Crystal	Symmetry	System	Theory	Cell volume per atom [Å³/atom]	measured
wurtzite AlN	-	at 6 GPa	DFT (PBEsol)	10.2	AlN (P63mc) at ambient pressure: volume 10.43 Å³/atom (diffraction)
CsCl-type YZn	-	+3% uniaxial strain along [001]	r2SCAN meta-GGA	22.9	unstrained YZn (Pm-3m): volume 22.56 Å³/atom (diffraction)
trigonal CdHgS2	P3m1	at 2 GPa	r2SCAN meta-GGA	25.0	-
SrCdSi	P-6m2	-	PBE+D3(BJ)	26.2	-
CuAu-ordered GaAlN2	P-4m2	-	PET-MAD-S 1.6 (machine-learned potential)	10.9	-
tetragonal VNb2CN2	I4/mmm	-	r2SCAN meta-GGA	10.4	-
tetragonal AgAl	I4_1/amd	-	r2SCAN meta-GGA	16.5	AgAl (R-3m): volume 17.18 Å³/atom (diffraction)
tetragonal Cu2TlS2	I4/mmm	-	DFT (PBEsol)	18.3	volume 19.09 Å³/atom (diffraction)
α-B	R-3m	-2% biaxial strain in the (0001) plane	optB86b-vdW	7.0	unstrained B (R-3m): volume 7.32 Å³/atom (diffraction)
hexagonal close-packed Lu	-	-	PET-MAD-S 1.6 (machine-learned potential)	28.1	volume 29.50 Å³/atom (diffraction)
trigonal ZrW3Al2C2	P3m1	-	DFT (PBEsol)	13.9	-
K2IF	P4/mmm	-	PBE+D3(BJ)	34.6	-
tetragonal Li2CN2	I4/mmm	-	DFT (PBEsol)	11.6	volume 11.78 Å³/atom (diffraction)
cubic CsHgBr3	Pm-3m	-	DFT (PBEsol)	34.0	volume 38.42 Å³/atom (diffraction)
ZnAl2O4 spinel	Fd-3m	-	DFT-LDA	9.2	volume 9.44 Å³/atom (diffraction)
Ta2NbN3	P-6m2	-	PET-MAD-S 1.6 (machine-learned potential)	10.8	-
AlH3	R-3c	+1.5% biaxial strain in the (0001) plane	PET-OMat-S (machine-learned potential)	9.0	unstrained AlH3 (Pnnm): volume 9.52 Å³/atom (293 K, diffraction)
tetragonal Cd2SeTe	P-4m2	-	DFT (PBEsol)	31.1	-
CsCl-type CsBr	Pm-3m	at 8 GPa	r2SCAN+D3(BJ)	30.7	-
hexagonal Ta2WN3	P-62m	-	DFT (PBE)	11.2	-
L12 LaSn3	Pm-3m	-	r2SCAN meta-GGA	27.6	volume 27.17 Å³/atom (diffraction)
CsCl-type SiRu	Pm-3m	-	r2SCAN meta-GGA	12.4	-
potarite (PdHg)	P4/mmm	-	AM05	16.8	volume 16.95 Å³/atom (diffraction)
hexagonal ScAuGe	P6_3mc	-	r2SCAN meta-GGA	18.7	volume 18.34 Å³/atom (diffraction)